DFT (r2SCAN) predicts that LiZnP [F-43m] has an electronic dielectric constant used for the polaron calculation of 8.77 and a static dielectric constant used in the polaron calculation of 14.2. DFT (r2SCAN) gives the thallium copper indium sulfide Tl2CuIn3S6 [R3m] a ΔH_f of -0.6 eV per atom. DD-r2SCANH with spin-orbit coupling predicts that the cesium hafnium chloride Cs2HfCl6 [P-3m1] has a calculated bandgap energy of 7.4 eV. Experiment gives Cs2HfCl6 (Fm-3m) an optical gap of 5.6 eV (powder, photoluminescence excitation maximum of the intrinsic 375 nm emission). a learned potential, quasi-harmonic to first order, on a structure that the potential relaxed and DFT didn't gives the zirconium molybdenum phosphide ZrMoP [P-62m] a linear thermal expansion coefficient α_c at 300 K calculated with a machine learning interatomic potential of 9.1 10⁻⁶/K. r2SCAN+rVV10 gives La2O2(C4O4) [C2/m] a net magnetic moment μ of 0.0 Bohr magnetons per atom. DFT (r2SCAN) predicts that SrCu intermetallic [P6_3/mmc] has a phonon-limited resistivity along the most conductive direction at 300 K of 11.55 μΩ cm. hybrid DFT (HSE06) gives orthorhombic YAlO3 a calculated E_g^dir of 7.36 eV. DFT (r2SCAN) gives the silver rhodium niobium sulfide Ag3RhNb2S6 [R-3m] (remark: or more) a hole effective mass in the heaviest direction of 50 m₀. rev-vdW-DF2 predicts that SBr3Cl [Pc] has a net magnetic moment μ of 0.0 Bohr magnetons per atom. HSE06 with spin-orbit coupling predicts that ordered PtSe0.5S1.5 [R-3m] has a calculated bandgap energy of 1.4 eV. hybrid DFT (HSE06) gives the mercury tantalum oxide HgTaO3 [C2/m] a mean atomic volume of 18 Å3/atom. hybrid DFT (HSE06) predicts that CuPO2F2 [Cmcm] has a calculated E_g^dir of 3.82 eV. r2SCAN+rVV10 predicts that AuGeSb2Se5 [P2/m] has a mean atomic volume of 26 Å3/atom. DFT (r2SCAN) predicts that the technetium manganese boride TcMn2B4 [Immm] has a calculated bandgap energy of 0.0 eV. DFT (r2SCAN) predicts that BaCuSi2As3 [P-62m] has a ΔH_f of -0.4 eV per atom. r2SCAN, of the electrons alone, at long wavelengths predicts that the lead bismuth sulfide PbBi2S4 [R-3m] has an optical refractive index of 3.311 and a birefringence magnitude of 0.899. DFT (r2SCAN) gives Mg2PdPt intermetallic [P4/mmm] a ΔH_f of -0.8 eV per atom. hybrid DFT (HSE06) gives the lithium copper oxide LiCu3O2 [Pccm] a net magnetic moment μ of 0.0 Bohr magnetons per atom. hybrid DFT (HSE06) gives the indium gallium chloride In3Ga2Cl7 [R3] a calculated bandgap energy of 3.6 eV. DFT (r2SCAN) predicts that Ba(N3)2 [C2/m] (remark: without LO-TO splitting) has a highest Γ-point phonon frequency of 2164 cm^-1. Boltzmann equation in PET-MAD (on a structure that the potential relaxed and DFT didn't) gives the potassium sodium oxide KNaO [P4/nmm] (temperature: 300) a mean lattice thermal conductivity κ_L at 300 K (BTE, machine learning potential) of 2.00 W/(m K), a κ_L along the highest-κ_L direction (BTE, MLIP, 300 K) of 2.30 W/(m K), a min. principal κ_L (300 K, BTE, MLIP) of 1.40 W/(m K), a max/min LTC anisotropy at 300 K (MLIP-BTE) of 1.64, an isotopically pure mean κ_L at 300 K (MLIP, BTE) of 2.00 W/(m K) and an average phonon broadening relative to mode frequency at 300 K from the BTE with a machine-learning force field of 6.4 %. r2SCAN+rVV10 predicts that Li2BeSe2 [I-42d] has a calculated E_g^dir of 3.78 eV. PET-OMat, Reuss's bound at 300 K (on a structure that the potential relaxed and DFT didn't) gives YbCuAs [P63/mmc] a K_R (300 K, MLIP) of 88 GPa. DFT (r2SCAN) predicts that Mn2FeCoNi intermetallic [Cmmm] has a mean atomic volume of 12 Å3/atom.